Computed values

Formula	Space group	Case	Functional	Remark	Result	expt.
Ga2AuPt	P-3m1	Ag replacing Au (AgAu), 1 out of 9	DFT (LDA)	doubtful: it includes the strain energy of another functional's geometry	substitutional energy 0.52 eV	-
Cr2Ta	I4_1/amd	-	PET-OMat-S (machine-learned potential)	-	mean atomic volume 13.9 Å^3/atom	Cr2Ta (P63/mmc): volume 14.11 Å³/atom (diffraction)